Task: estimate the r2SCAN+rVV10 result for C30H24CoN8O10 in #2.
Answer: bulk modulus 29 GPa

Task: estimate the r²SCAN result for La6YAl2 in C2/m.
Answer: bulk modulus 32 GPa

Q: What does r²SCAN give for Ta2VRu in Fm-3m?
A: The bulk modulus is 232 GPa.

Q: What does r²SCAN give for Al4Cu2Fe in #139?
A: The bulk modulus is 120 GPa.

Task: estimate the r²SCAN result for AlB10Mg4 in #191.
Answer: bulk modulus 162 GPa

Q: What does r²SCAN give for Ba2CuZn6Al in R-3m?
A: The bulk modulus is 55 GPa.

Task: estimate the r²SCAN result for B1 AgBr.
Answer: bulk modulus 46 GPa
As measured, it has a bulk modulus of 40.5 GPa.

Task: estimate the r2SCAN+U result for O6Ta2V in #136.
Answer: bulk modulus 206 GPa

Task: estimate the r2SCAN+U result for CrO6ScV2 in #1.
Answer: bulk modulus 213 GPa

Task: estimate the r²SCAN result for Fe4InTi in #216.
Answer: bulk modulus 124 GPa

Q: What does r2SCAN+rVV10 give for 3R-MoTe2?
A: The bulk modulus is 39 GPa.
As measured, MoTe2 (P63/mmc) has a bulk modulus of 39.4 GPa (by x-ray diffraction under pressure, on a powder).

Q: What does r²SCAN give for CaCoGe2Ir in #119?
A: The bulk modulus is 107 GPa.